First-principles data

[r2SCAN] As1 Cs4 Na2 P1 [P6̄m2]: lattice constant a = 5.360 Å, lattice constant c = 12.82 Å, density = 3.558 g/cm³, mean distance to the nearest neighbour = 3.385 Å
[r2SCAN] γ′-TiCo₃, (111) in-plane biaxial strain of -2.4% (remark: doubtful): lattice constant a = 3.546 Å, density = 8.378 g/cm³, mean distance to the nearest neighbour = 2.475 Å, shortest distance from Ti to its first shell of neighbours = 2.475 Å, longest distance from Ti to its first shell of neighbours = 2.539 Å, strain normal to the (111) plane = 1.363 % [measured: unstrained TiCo3 (Pm-3m): a = 3.612 Å (295 K)]